Q: What does GGA-PBE give for Ti3SiSe8 [C2/m] (biaxial ε_∥ = -1.6%, (100) plane)?
A: The DOS within ~0.4 eV of E_F is 0.341 states/eV per atom.

Q: What does LAK give for NbTiCN [Cm]?
A: The DOS within ~0.4 eV of E_F is 0.330 states/eV per atom.

Task: estimate the GFN1-xTB (tight binding) result for NbW3S7Se [Pm] (biaxial ε_∥ = -1%, (001) plane) (remark: doubtful: the average over energy may be far from the value at the Fermi level itself, and can even change the other way).
Answer: DOS within ~0.4 eV of E_F 0.323 states/eV per atom

Q: What does PBE+D3(BJ) give for HfMoTe4 [Pmn2_1]?
A: The DOS within ~0.4 eV of E_F is 0.532 states/eV per atom.

Task: estimate the SCAN result for HfZr2NbO8 [Pmm2] (+3% uniaxial deformation along [100]) (remark: doubtful).
Answer: DOS within ~0.4 eV of E_F 0.255 states/eV per atom

Task: estimate the optB88-vdW result for ordered Ru2Si0.25Ge0.75 [P-6m2] (remark: doubtful: the average over energy may be far from the value at the Fermi level itself, and can even change the other way).
Answer: DOS within ~0.4 eV of E_F 1.253 states/eV per atom

Task: estimate the revPBE result for NbWV2O8 [P2/m] (-1% uniaxial deformation along [100]).
Answer: DOS within ~0.4 eV of E_F 0.486 states/eV per atom, spin polarization ratio near the Fermi energy 74.74 % and highest spin moment of any atom 1.667 μ_B

Task: estimate the GGA-PBEsol result for KOs2S6 [Fd-3m] (under an applied pressure of 4 GPa).
Answer: DOS within ~0.4 eV of E_F 0.826 states/eV per atom

Q: What does GGA-PBE give for BaMn2As2 [I4/mmm] (spins ferromagnetic)?
A: The DOS within ~0.4 eV of E_F is 0.720 states/eV per atom, the spin polarization ratio near the Fermi energy is -19.66 % and the highest spin moment of any atom is 2.060 μ_B.
Experiment gives BaMn2As2 (I4/mmm) an ordered moment of 3.88 μB (for Mn, at 10 K, by neutron diffraction, on a powder).

Q: What does r²SCAN give for Pb3CdSn2S6 [Cmmm] (biaxial ε_∥ = -0.75%, (100) plane) (remark: doubtful: the average over energy may be far from the value at the Fermi level itself, and can even change the other way)?
A: The DOS within ~0.4 eV of E_F is 0.027 states/eV per atom.

Q: What does r²SCAN give for NbTi3O8 [P2/m] (shear strain of +3% between the [010] and [001] directions) (remark: doubtful)?
A: The DOS within ~0.4 eV of E_F is 0.331 states/eV per atom.

Task: estimate the GGA-PBEsol result for Mn3Cu3CdAl5 [P4mm].
Answer: DOS within ~0.4 eV of E_F 0.478 states/eV per atom, spin polarization ratio near the Fermi energy -23.24 % and highest spin moment of any atom 2.621 μ_B

Q: What does r²SCAN give for Si8C7Ge [Pm] (-2.4% uniaxial deformation along [001])?
A: The DOS within ~0.4 eV of E_F is 0.061 states/eV per atom, the total energy per atom referenced to zero strain is 9.106 meV atom⁻¹ and the uniaxial stress (tension positive) is -10.84 GPa.

Task: estimate the PW91 result for hexagonal CuSe (initialized in the P63/mmc phase).
Answer: DOS within ~0.4 eV of E_F 0.342 states/eV per atom

Task: estimate the vdW-DF-cx result for Ba4ScSbTa2O12 [P4/mmm].
Answer: DOS within ~0.4 eV of E_F 0.122 states/eV per atom

Task: estimate the GGA-PBE result for PdNi7Ge7Si [Pm] (+0.8% biaxial strain in the (001) plane).
Answer: DOS within ~0.4 eV of E_F 0.343 states/eV per atom, total energy per atom referenced to zero strain 1.118 meV atom⁻¹ and mean in-plane stress σ_∥ (positive = tensile) 1.638 GPa

Task: estimate the GGA-PBE result for CrGa4 [Im-3m].
Answer: DOS within ~0.4 eV of E_F 0.137 states/eV per atom

Task: estimate the LDA result for Be2NiInAl2 [Pm] (under an applied pressure of 12 GPa).
Answer: DOS within ~0.4 eV of E_F 0.323 states/eV per atom

Q: What does SCAN give for ordered Ta0.25Nb0.75O2 [Cmmm] (biaxial ε_∥ = +2%, (001) plane)?
A: The DOS within ~0.4 eV of E_F is 0.390 states/eV per atom.

Q: What does RPBE give for Fe7Pt4Ni3 [Pm]?
A: The DOS within ~0.4 eV of E_F is 0.721 states/eV per atom, the spin polarization ratio near the Fermi energy is -37.53 % and the highest spin moment of any atom is 2.809 μ_B.

Q: What does GGA-PBE give for NbCo2NiSi2 [Pmn21] (on the lattice of VCo2NiSi2)?
A: The DOS within ~0.4 eV of E_F is 0.699 states/eV per atom.

Task: estimate the PW91 result for Hf2Co12P7 [P-6] (ferromagnetic order).
Answer: DOS within ~0.4 eV of E_F 0.736 states/eV per atom, spin polarization ratio near the Fermi energy -13.01 % and highest spin moment of any atom 0.622 μ_B

Task: estimate the LDA result for AuAg9In2 [Cmmm].
Answer: DOS within ~0.4 eV of E_F 0.293 states/eV per atom

Q: What does WC give for BaWP2O8 [C2/m] (remark: doubtful)?
A: The DOS within ~0.4 eV of E_F is 0.521 states/eV per atom.

Task: estimate the GGA-PBE result for B2 PdMn [Pm-3m] (-1.5% biaxial strain in the (110) plane).
Answer: DOS within ~0.4 eV of E_F 0.581 states/eV per atom and highest spin moment of any atom 3.764 μ_B
Experiment gives unstrained PdMn (CuAuI type, P4/mmm) an ordered moment of 4.4 μB (for Mn, 298 K, neutron diffraction).

Task: estimate the r²SCAN result for Fe [I4/mmm] (-3.6% biaxial (110) strain at constant perpendicular cell length).
Answer: DOS within ~0.4 eV of E_F 1.075 states/eV per atom and highest spin moment of any atom 2.283 μ_B
When unstrained Fe (γ, Fm-3m) is measured, the ordered moment is 0.7 μB (for Fe, neutron diffraction).

Task: estimate the GGA-PBE result for HfZrNbN3 [P3m1].
Answer: DOS within ~0.4 eV of E_F 0.383 states/eV per atom, Voigt–Reuss–Hill shear modulus 153.3 GPa, VRH Young's modulus 386.6 GPa, elastic constant C11 462.1 GPa, elastic constant C12 150.1 GPa and elastic constant C13 194.3 GPa

Q: What does AM05 give for Fe7Ge4 [P-6m2]?
A: The DOS within ~0.4 eV of E_F is 0.904 states/eV per atom, the spin polarization ratio near the Fermi energy is -35.96 % and the highest spin moment of any atom is 2.329 μ_B.

Q: What does rev-vdW-DF2 give for W2TiMoSe8 [Pmm2] (under an applied pressure of 1.5 GPa)?
A: The DOS within ~0.4 eV of E_F is 0.320 states/eV per atom.

Q: What does LDA give for ordered Ta5Ge1.5Si1.5 [Fmm2]?
A: The DOS within ~0.4 eV of E_F is 0.376 states/eV per atom.

Task: estimate the GGA-PBEsol result for EuBi3 [P4/mmm] (biaxial ε_∥ = -0.75%, (001) plane).
Answer: DOS within ~0.4 eV of E_F 1.131 states/eV per atom and highest spin moment of any atom 6.795 μ_B

Q: What does GGA-PBEsol give for CoFe [Fd-3m]?
A: The DOS within ~0.4 eV of E_F is 1.237 states/eV per atom, the spin polarization ratio near the Fermi energy is -45.20 % and the highest spin moment of any atom is 2.484 μ_B.
Experimentally, Fe0.5Co0.5 (alloy) has an ordered moment of 2.9 μB (for Fe, neutron diffraction).